Simulation summary

DFT (PBEsol) run on zincblende cadmium telluride, uniaxial [001] strain of +2% finished: volume = 34.3 Å³/atom [lab value: unstrained CdTe (F-43m): volume 34.01 Å³/atom (diffraction)]